## rutile-type SiO$_{2}$(110) slab, 14.8 Å thick film
non-SCC DFTB (tight binding) results
E$_{surf}$: 0.66 J/m^2
measured: SiO2 (amorphous): mean surface energy 0.259 J/m² (296 K, heat of solution)

## wurtzite MgTe(11$\bar{2}$0) slab, 6.8 Å thick film
HSE06 results
VBM depth below vacuum: 6.35 eV

## columbite TiO$_{2}$(001) slab, 9.9 Å thick film
SevenNet-0 (machine-learned potential) results
E$_{surf}$: 0.89 J/m^2
measured: TiO2 (rutile, P42/mnm): mean surface energy 2.2 J/m² (surface enthalpy)

## Lu2O3 in P-3m1
SevenNet-l3i5 (machine-learned potential) results
V/N: 12.7 Å³ per atom
measured: Lu2O3 (I213): volume 13.94 Å³/atom (diffraction)

## B2 MnPd in Pm-3m, neutral Pd vacancy, 32-atom cell
SCAN results
electronic DOS in a window of about ±0.4 eV centered on the Fermi energy: 0.471 states/eV per atom
M$_{tot}$ per cell: 0.000 Bohr magnetons
largest local magnetic moment (spin contribution): 4.224 Bohr magnetons

## CuRh$_{2}$Se$_{4}$ in I4$_{1}$/amd
PBEsol results
electronic DOS in a window of about ±0.4 eV centered on the Fermi energy: 0.440 states/eV per atom

## SiGe(0001) slab in P6$_{3}$/mmc, H-passivated thin film, t = 19.3 Å
optB88-vdW results
electron affinity: 3.87 eV

## Pt4SSe7 in Pm
PBE+D3(BJ) results
formation energy per atom: -0.39 eV/atom

## Sr$_{3}$Hg$_{2}$(100) slab in P4/mbm, 4.6 Å thick film
PBE results
electron work function: 2.72 eV

## SnSi$_{2}$Ge$_{3}$(100) slab in Pmn2$_{1}$, H-passivated thin film, t = 6.2 Å
PBE results
electron affinity: 3.34 eV

## K2Na4MnCl8 in I4/mmm
PBEsol results
magnetization M: 0.33 μB per atom

## Ta3NbC4 in Cmmm, Cl substituting for C (next to 1 Nb and 5 Ta), 1 in 16
rSCAN results
remark: doubtful: it includes the strain energy of another functional's geometry
substitution energy: 2.97 eV

## BaCuTeF(100) slab in P4/nmm, 6.5 Å thick film
LDA results
VBM depth below vacuum: 3.19 eV

## tetragonal ZrO$_{2}$(100) slab, 9.0 Å thick film
PBE results
remark: doubtful: it includes the strain energy of another functional's geometry
E$_{surf}$: 1.32 J/m^2
measured: ZrO2 (tetragonal, P42/nmc): mean surface energy 0.9 J/m² (powder, nanostructure, surface enthalpy, nanocrystalline, area from XRD crystallite size, oxide melt solution calorimetry)

## Hf$_{3}$TiN$_{4}$ in Pm$\bar{3}$m
PBEsol results
electronic DOS in a window of about ±0.4 eV centered on the Fermi energy: 0.376 states/eV per atom
ΔE$_{mix}$ vs. Fm$\bar{3}$m HfN and Fm$\bar{3}$m TiN: 22.81 meV per atom

## WMo4 in C2/m, (100) surface, 6.5 Å film
MACE-MPA-0 (machine-learned potential) results
E$_{surf}$: 3.18 J/m^2

## AgTa2Sb3 in P-4m2, Mg substituting for Ag, 1 in 4
r2SCAN results
electronic DOS in a window of about ±0.4 eV centered on the Fermi energy: 0.453 states/eV per atom

## InGaSb$_{2}$(11$\bar{2}$0) slab in P3m1, 4.5 Å thick film
LDA results
electron affinity: 3.95 eV

## RbNaF2 in P4/mmm
r2SCAN results
lattice parameter a: 3.744 Å
c-axis length: 5.281 Å
ρ$_{calc}$: 3.286 g/cc
mean distance to the closest neighbouring atom: 2.641 Å
minimum nearest-neighbour distance: 2.641 Å

## orthorhombic OsB$_{2}$, neutral Va$_\text{Os}$, 24-atom simulation cell, Os-rich chemical potentials
rSCAN results
remark: doubtful: it includes the strain energy of another functional's geometry
ΔE$_{f}$: 3.32 eV

## CoCuSi2, (010) film, about 12 Å thick (on the ordered crystal's own axes), with Au for the outermost Cu
PBE results
electronic DOS in a window of about ±0.2 eV centered on the Fermi energy: 0.525 states/eV per atom

## InGaSe$_{2}$ in R3m, nanosheet, 2 layers thick
r2SCAN+SOC results
remark: doubtful: it includes the strain energy of another functional's geometry
cleaving energy: 0.03 J/m^2

## InGa$_{4}$P$_{5}$(100) slab in Imm2, 5.9 Å thick film
PBE results
VBM depth below vacuum: 5.38 eV

## La$_{4}$BiSb in I4mm
PBE results
formation energy per atom: -0.83 eV/atom